HSE06 run on Ca4OCl6 (P6_3mc, no. 186) finished: magnetic moment per atom = 0.00 μB per atom
G0W0 from r²SCAN run on Li2B2Se5 (C2/c) finished: calculated difference between the direct and fundamental G0W0 band gaps without excitonic effects = 0.21 eV
r²SCAN+DMFT at 600 K with a fixed double counting run on Ti7Ni3 (P63mc) finished: magnetic-ion PDOS normalized to the total DOS at the poorer DMFT gap edge (0 when the gap is absent or determined by a wide band) = 0.00 %
r2SCAN run on LiIO3 (Pna2_1, no. 33) finished: atomic volume = 14.2 Å³ per atom [observed: volume 14.56 Å³/atom (diffraction)]
derived from AFQMC on cohesion (with the RPA's size correction) run on CuMg2GaS4 (I-42m, no. 121) finished: correlation contribution to E_coh = 1.38 eV per atom
AFQMC on the volume (with the RPA's size correction) run on AgAsTeO6 (P-31c, no. 163) finished: bulk modulus K calculated with AFQMC = 65.7 GPa, volume from auxiliary-field quantum Monte Carlo = 12.75 Å³ per atom, auxiliary-field quantum Monte Carlo correction to the volume = -0.9 %
r²SCAN+U run on betaII-Li2FeSiO4 finished: magnetic moment per atom = 0.00 μB per atom
HSE06 run on SrIn2P2 (P6_3/mmc, no. 194) finished: calculated band gap E_g = 1.02 eV
r²SCAN+rVV10 run on Ba2Ag2HfSe5 (C2/m), (31-1) surface finished: surface energy per unit area = 0.52 J m⁻²
r2SCAN run on CaCuO2 (P4/mmm), (112) surface (remark: may be polar) finished: surface energy per unit area = 1.82 J m⁻²
r2SCAN run on Cs2AgF4 (Cmce) finished: atomic volume = 21.2 Å³ per atom [observed: Cs2AgF4 (I4/mmm): volume 21.27 Å³/atom (diffraction)]
r2SCAN run on Mn3Pd12Cd (P4/mmm, no. 123) finished: calculated band gap E_g = 0.00 eV